First-principles data

With LAK, we obtain for AlB2-type HfB2 (space group P6/mmm) a formation enthalpy of -1.0 eV per atom. As measured, HfB2 (P6/mmm) has a formation enthalpy of -336.1 kJ/mol (298 K). With vdW-DF-cx, we obtain for Fe2Ge3 (space group P-4c2) a formation enthalpy of -0.2 eV per atom. With LAK, we obtain for rock-salt hafnium carbide (space group #225) a C33 of 532 GPa, a C44 of 190 GPa and a C66 of 190 GPa. When HfC (Fm-3m) is measured, the C44 is 180 GPa. With MS2, Reuss's bound, as under hydrostatic pressure, we obtain for HT-LCO an incompressibility of 157 GPa. Experiment gives it a bulk modulus of 149 GPa (powder, high-pressure X-ray diffraction). Calculations on trippkeite copper(II) metaarsenite with optB88-vdW yield a spin contribution to the Cu magnetic moment of 0.62 μ_B. Calculations on Y₃Ga₅O₁₂ (yttrium gallium garnet) (space group #230) (r2SCAN-optimized structure) with DD-r2SCANH with spin-orbit coupling yield a calculated minimum direct band gap of 6.59 eV. When it is measured, the optical gap is 5.93 eV (8 K, host exciton peak). Calculations on tetragonal tungsten disilicide (space group #139) with revPBE yield an atomic volume of 14 A^3/atom. As measured, WSi2 (I4/mmm) has a volume of 13.48 Å³/atom (diffraction). Calculations on Ho₂Ba₃P₄S₁₆ (space group #60) (r2SCAN-optimized structure) with G0W0@HSE06 (remark: 4f levels left out) yield a calculated minimum direct band gap of 4.38 eV. With LDA, we obtain for PbAg₇P₃S₁₂ (space group #14) a unit cell dimension a of 10.527 Å, a unit-cell parameter b of 9.611 Å, a length of lattice vector c of 20.711 Å and a β of 119.00 degrees. With HSEsol, we obtain for Cr3C2 (space group Pnma) a C33 of 430 GPa, a C44 of 210 GPa and a C66 of 226 GPa. Calculations on K2B4O7 (space group P-1) with HSEsol yield a calculated minimum direct band gap of 6.67 eV. With r2SCAN, Reuss's bound, as under hydrostatic pressure, we obtain for Ca₂CuO₃ (dicalcium cuprate) (space group #71) an incompressibility of 121 GPa. Calculations on pyrite-type osmium ditelluride with PBE yield a formation enthalpy of -0.1 eV per atom. Calculations on AlB2-type magnesium diboride (space group #191) with HSE06 yield a formation enthalpy of -0.1 eV per atom. As measured, MgB2 (P6/mmm) has a formation enthalpy of -51.5 kJ/mol, or -0.178 eV/atom (calorimetry). Calculations on rock-salt RbBr (space group Fm-3m) with vdW-DF2 (remark: without LO-TO splitting) yield an ω_max(Γ) of 90 cm-1. When RbBr (Fm-3m) is measured, the highest zone-centre phonon is 88 cm⁻¹ (film, far-infrared transmission). With BLYP, we obtain for rock-salt titanium nitride a C33 of 517 GPa, a C44 of 160 GPa and a C66 of 160 GPa. Experiment gives TiN (Fm-3m) a C44 of 163 GPa (cubic). With HSE06 with spin-orbit coupling, we obtain for beta-strontium cyanamide (space group #166) (r2SCAN-optimized structure) a calculated band gap of 4.4 eV. With G0W0@r2SCAN, we obtain for Ba4Ge3S9Cl2 (space group P63) (on the r2SCAN+rVV10 structure) a calculated minimum direct band gap of 4.53 eV. Experiment gives Ba4Ge3S9Cl2 (P63) a band gap of 2.91 eV (hexagonal). Calculations on α-zinc phosphide (r2SCAN-optimized structure) with DD-RSH-CAM with spin-orbit coupling yield a calculated minimum direct band gap of 1.37 eV. Experiment gives Zn3P2 (P42/nmc) a band gap of 1.5 eV (300 K, direct). Calculations on CsTa₃O₁₂Se₂ (space group #164) (r2SCAN-optimized structure) with LAK yield a calculated minimum direct band gap of 3.36 eV. Calculations on sulvanite (VCu₃S₄) with HSE06+D3 yield a frequency of the highest optical mode at Γ with LO–TO splitting of 478 cm-1. Calculations on CoP₂ (cobalt diphosphide) (space group #14) (r2SCAN-optimized structure) with an optimally tuned hybrid yield a calculated band gap of 0.7 eV. Measurements on it find a band gap of 0.34 eV (powder, temperature dependence of resistivity). With OFR2, we obtain for beta-brass (ZnCu) (space group #221) a C33 of 148 GPa, a C44 of 96.5 GPa and a C66 of 96.5 GPa. In experiments on it, the C44 is 82.4 GPa (298 K, adiabatic). With r2SCANh, we obtain for chalcopyrite zinc germanium phosphide a unit cell dimension a of 5.446 Å and a length of lattice vector c of 10.705 Å. In experiments on it, a = 5.465, c = 10.771 Å (chalcopyrite, 298 K).